Simulation summary

B20 MnSi in P213
functional: RPBE
Mn spin moment: 1.02 μ_B
measured: ordered moment = 0.4 μB (for Mn, roughly, in the limit of 0 K)

Ti2SnC MAX phase in No. 194
functional: PBEsol
formation energy: -0.81 eV/atom

tetragonal Hg2 Pt1 in No. 123
functional: revPBE+D3
formation energy: 0.03 eV/atom
measured: formation enthalpy = -44.4 kJ/mol (quoted)

monoclinic Cl3 Y1 in No. 12
functional: PBE0
computed band-gap energy: 7.22 eV

hexagonal C1 Cr2 Ga1 in No. 194
functional: HSE06+D3
volume per atom: 11.7 Å3/atom

CsCl-type FeAl
functional: r²SCAN-L
remark: in its own antiferromagnetic order
magnetic moment: 0.00 μB per atom

ilmenite FeTiO3 in No. 148
functional: HSEsol
lattice parameter a: 5.036 angstrom
unit-cell parameter c: 13.963 angstrom
measured: a = 5.09, c = 14.07 Å (ilmenite)

3R-AgInO2, on the r2SCAN structure
functional: PBE0
computed min. direct gap: 3.24 eV
measured: smallest direct gap = 3.0 eV (3-layer polytype, powder, diffuse reflectance)

K2NiF4-type Ba2ZrS4
functional: BEEF-vdW
volume per atom: 28.4 Å3/atom

Sr2YNbO6 in P21/c
functional: PBE+D3
volume per atom: 14.1 Å3/atom
measured: volume = 14.05 Å³/atom (293 K, diffraction)

rhombohedral B6 Br1 K3 O10 in No. 160, on the r2SCAN structure
functional: LC-ωPBE
computed min. direct gap: 12.11 eV

fcc Pt
functional: r²SCAN+D3
volume per atom: 15.1 Å3/atom
measured: volume = 15.09 Å³/atom (diffraction)